Simulation summary

formula & symmetry & system & lab value & method & remark & volume [Å3/atom] \\
\hline
ordered Zr0.5Ti0.5O2 & P-4m2 & under 4 GPa & - & GGA-PBEsol & - & 10.2 \\
IrCoNi2Si4 & Pm & (001) biaxial strain, ε = +2.4% & - & PET-MAD-S 1.6 (machine-learned potential) & - & 12.8 \\
Al4PSb2As & Pmm2 & at 8 GPa & - & GGA-PBE & - & 23.4 \\
MgNiGeO4 & Imma & - & - & PBE+U & - & 10.6 \\
zinc-blende manganese monoselenide & F-43m & - & volume = 24.64 Å³/atom (diffraction) & GGA-PBEsol & not the ground state & 24.6 \\
La2RuVO6 & P4/mmm & under 7.5 GPa & - & GGA-PBE & - & 11.8 \\
SiGe & P3m1 & - & - & PET-OMAD-S (machine-learned potential) & - & 21.2 \\
S & Pbam & -1% uniaxial strain along [001] & unstrained S (Fddd): volume = 25.76 Å³/atom (298 K, diffraction) & PBE+D3(BJ) & - & 20.5 \\
Co2NiAl & Pmmm & - & - & PET-OMat-S (machine-learned potential) & - & 11.4 \\
Tl3AsSe2S & Cm & under 4 GPa & - & SevenNet-l3i5 (machine-learned potential) & - & 25.8 \\
ordered PbS0.2Se0.2Te0.6 & I4mm & - & - & PET-OMAD-S (machine-learned potential) & - & 31.0 \\
RhCo2Ag & P3m1 & - & - & AM05 & - & 12.9 \\
rock-salt CsF & Fm-3m & - & volume = 27.11 Å³/atom (diffraction) & rSCAN & - & 27.1 \\
PtTa2P3F3 & Cm & - & - & r2SCAN+rVV10 & - & 16.1 \\
ScInAlN3 & Imm2 & - & - & DFT-LDA & - & 10.5 \\
ordered Hf0.5Zr0.5Si0.5Ge0.5 & Pm & - & - & PET-MAD-S 1.6 (machine-learned potential) & - & 17.9 \\